Simulation summary

SnNiLa (P6<sub>3</sub>/mmc) was studied in DFT-r2SCAN (remark: doubtful: it relaxed to a cell whose proportions differ from the given one's by over 8%), where its heat of formation equals -0.62 eV/atom.

Within PBEsol+SOC, GaAlNp (P6/mmm) (P6/mmm order with 20% unlike pairs) is found to have an average DOS within approximately ±0.4 eV of the Fermi level of 1.379 states/eV per atom, a largest single-site spin moment (m<sub>max</sub>) of 3.196 μB and a maximum on-site orbital magnetic moment (absolute value) of 2.487 μB.

InY<sub>3</sub>N<sub>2</sub> (P6<sub>3</sub>/mmc) was studied in PET-MAD-S 1.6 (machine-learned potential), where its lowest ω<sub>opt</sub>(Γ) (< 0 if imaginary) equals 41.66 cm-1.

AuS<sub>2</sub>Cl (C222<sub>1</sub>) (+0.5% uniaxial strain along [100]) was studied in rev-vdW-DF2, where its cell volume per atom equals 24.5 Å^3/atom.

Within PBEsol+SOC, ZnV<sub>2</sub>CrN (P4/mmm) is found to have an average DOS within approximately ±0.2 eV of the Fermi level of 1.193 states/eV per atom and a maximum on-site orbital magnetic moment (absolute value) of 0.008 μB.

Within DFT-r2SCAN, SnIrZrLi (P4/nmm) is found to have a crystal density of 9.562 g/cc and a mean nearest-neighbor separation of 2.762 angstrom.

Within DFT-r2SCAN, Ta3B4 (Immm) (+4.5% shear strain between [100] and [001]) is found to have a theoretical E<sub>gap</sub> of 0.00 eV.

Experiment gives C10H4Br4N2 (Cc) a = 8.111, b = 20.376, c = 8.266 Å (110 K, X-ray diffraction, on the paper's own axes). C<sub>10</sub>H<sub>4</sub>Br<sub>4</sub>N<sub>2</sub> (Cc) (at 6 GPa) was studied in r²SCAN+D3(BJ), where its a equals 7.230 angstrom, its unit-cell edge length b equals 19.24 angstrom, its c-axis lattice parameter equals 7.511 angstrom, its crystal density equals 3.267 g/cc, its mean nearest-neighbor separation equals 1.341 angstrom and its shortest bond length from Br to its first coordination sphere equals 1.882 angstrom.